{"compound": "CaMgS2", "space_group": "R-3m", "method": "strained cells' stresses (r2SCAN)", "longitudinal modulus used as AMSET input [GPa]": 130}
{"compound": "Al2Ba3Sb4", "space_group": "Pnma", "system": "gap: own, wavelength: 589, thickness: 500", "method": "r2SCAN with independent particles and HSEsol's gap", "difference in optical absorption threshold between polarizations [eV]": 0.23, "optical absorption coefficient α at 589 nm [per μm]": 15.29, "maximum theoretical power conversion efficiency (PCE) of a solar absorber layer 500 nm thick [%]": 22.5, "independent-particle electronic dielectric constant": 10.48}
{"compound": "KO5TaTi", "space_group": "Pnma", "method": "r2SCANh", "remark": "without LO-TO splitting", "highest optical phonon frequency at Γ [cm^-1]": 919}
{"compound": "clinopyroxene CaGe2MgO6", "method": "r2SCAN's bands fitted to HSE06's (with spin-orbit coupling)", "energy gap Eg of the band structure used, at the HSE06+SOC level [eV]": 5.17}
{"compound": "As2CuIn3Se2(001) surface", "space_group": "P-4m2", "method": "r2SCAN+rVV10", "valence band maximum below the vacuum level [eV]": 5.95}
{"compound": "GePbS2", "space_group": "R3m", "method": "Meep, on r2SCAN+rVV10 with the gap of HSE06", "polarization extinction ratio (PER) of the wire grid at 193 nm [dB]": 10.7, "wire-grid polarizer transmittance at 193 nm [%]": 26}
{"compound": "B4V3", "space_group": "Immm", "method": "r2SCAN", "calculated density [g/cm3]": 5.51, "energy relative to competing phases [meV atom⁻¹]": 6, "E_coh [eV per atom]": 6.42, "electronic DOS g(EF) [per eV per atom]": 0.38, "expt.": "density = 5.427 g/cm³ (X-ray density)"}
{"compound": "ilmenite sodium antimonate", "method": "r2SCANh", "ΔHf [eV per atom]": -1.78}
{"compound": "Hg2Se3Zn", "space_group": "Cc", "method": "Boltzmann equation in r2SCAN+rVV10", "mean phonon Γ/ω (r2SCAN+vdW, 300 K) [%]": 8.4}
{"compound": "DyPdZn", "space_group": "P-62m", "method": "r2SCAN", "calculated density [g/cm3]": 9.57, "energy relative to competing phases [meV atom⁻¹]": 11, "electronic DOS g(EF) [per eV per atom]": 0.69}
{"compound": "As4BeCdSi2", "space_group": "I-4", "method": "HSE06", "calculated bandgap [eV]": 1.80}
{"compound": "NiSc3Si3", "space_group": "C2/m", "method": "r2SCAN", "intermediate principal plasma energy normalized to the largest": 0.78, "fraction of incident solar radiation absorbed by a flat surface [%]": 49, "luminous transmittance in daylight (10 nm film) [%]": 29, "localized surface plasmon resonance quality factor −ε1/ε2 at 633 nm": 0.00, "R(633 nm) [%]": 45, "reflectance difference between polarizations at 633 nm [points]": 4}
{"compound": "ordered GaSe0.75S0.25", "space_group": "P6_3mc", "method": "AMSET without the carriers' screening of phonons (r2SCAN's bands fitted to HSE06's, with spin-orbit coupling)", "p-type Seebeck coefficient S (10¹⁹ cm⁻³, 600 K, AMSET) [uV/K]": 354, "polar optical phonon scattering rate of holes in the pure crystal at 600 K [per ps]": 110.2}
{"compound": "In2SSe2", "space_group": "I4_1md", "method": "r2SCAN", "lattice contribution to the thermal conductivity along a at room temperature (Boltzmann transport, r2SCAN functional) [W/m-K]": 1.40, "κ_lat,b (300 K, BTE, r2SCAN) [W/m-K]": 1.40, "lattice thermal conductivity along the c axis at room temperature (BTE, r2SCAN) [W/m-K]": 1.23, "mean free path above which phonons carry half of the heat at room temperature (Boltzmann transport, r²SCAN) [nm]": 37.7, "Tr(κL)/3 of the isotopically pure material at room temperature (BTE, r2SCAN functional) [W/m-K]": 1.35, "relative weight of four-phonon processes in the scattering of heat-conducting phonons at room temperature (r2SCAN Boltzmann transport) [%]": 38.4}
{"compound": "BaZn", "space_group": "Pnma", "method": "r2SCAN", "cell volume per atom [A^3/atom]": 34.8}
{"compound": "N3Y2Zr2", "space_group": "C2/m", "method": "r2SCAN", "spread of the SC gap Δ(k) over the FS (r2SCAN, incl. any SOC correction) [%]": 177, "intrinsic London penetration depth from r²SCAN, with any correction for spin-orbit coupling [nm]": 85, "coherence length ξ of the defect-free superconductor from r2SCAN, with any correction for spin-orbit interaction [nm]": 897, "λ⟨ω²⟩ (r2SCAN, with any SOC correction) [meV²]": 503, "logarithmically averaged phonon energy ħω_log [meV]": 29.1}
{"compound": "Ho4As3S", "space_group": "I4/mmm", "method": "r2SCAN, harmonic", "min. optical phonon freq. at Γ (DFT-r2SCAN, neg. if imag.) [cm^-1]": 80, "r2SCAN maximum zone-center phonon frequency without the nonanalytic correction [cm^-1]": 245, "lowest phonon frequency at cell-doubling wave vectors from r2SCAN (negative values denote imaginary modes) [cm^-1]": 58, "phonon ω_min (r2SCAN, negative if imaginary, else 0) [cm^-1]": 0, "maximum phonon energy ħω_max (r²SCAN) [cm^-1]": 248, "average phonon frequency ⟨ω⟩ calculated with r2SCAN [cm^-1]": 148}
{"compound": "IrTe6I3", "space_group": "R-3c", "method": "r2SCAN+rVV10", "lattice contribution to the thermal conductivity along a at room temperature (Boltzmann transport, r2SCAN functional) [W/m-K]": 0.48, "κ_lat,b (300 K, BTE, r2SCAN) [W/m-K]": 0.48, "lattice thermal conductivity along the c axis at room temperature (BTE, r2SCAN) [W/m-K]": 1.95, "mean free path above which phonons carry half of the heat at room temperature (Boltzmann transport, r²SCAN) [nm]": 11.2, "Tr(κL)/3 of the isotopically pure material at room temperature (BTE, r2SCAN functional) [W/m-K]": 0.97, "relative weight of four-phonon processes in the scattering of heat-conducting phonons at room temperature (r2SCAN Boltzmann transport) [%]": 18.0}
{"compound": "strontium gallium germanate", "space_group": "C2", "method": "r2SCAN", "lattice thermal conductivity along the most conductive direction at room temperature (BTE, r2SCAN) [W/m-K]": 2.46}
{"compound": "CaIn2O4", "space_group": "Fd-3m", "method": "HSE06, with r2SCAN's spin-orbit correction", "calculated photodiode Eg [eV]": 3.56}
{"compound": "Al2Ge2O7", "space_group": "P2_1/c", "method": "r2SCAN", "incompressibility [GPa]": 133}
{"compound": "lanthanum copper oxytelluride", "space_group": "P4/nmm", "method": "HSE06", "calculated Eg (direct) [eV]": 2.29, "calculated electronic band gap Eg with SOC included [eV]": 2.06, "calculated density [g/cm3]": 6.99, "energy relative to competing phases [meV atom⁻¹]": -20, "expt.": "band gap = 2.31 eV (P4/nmm, 298 K, bulk), band gap = 2.31 eV (293 K, optical absorption edge)"}
{"compound": "boron carbide", "space_group": "Cm", "method": "GW (G0W0 from r2SCAN)", "calculated bandgap [eV]": 4.04, "expt.": "B4C (icosahedral, R-3m): band gap = 2.0 eV"}
{"compound": "Sc5Ga2Sb", "space_group": "Cmcm", "method": "r2SCAN+rVV10", "incompressibility [GPa]": 80}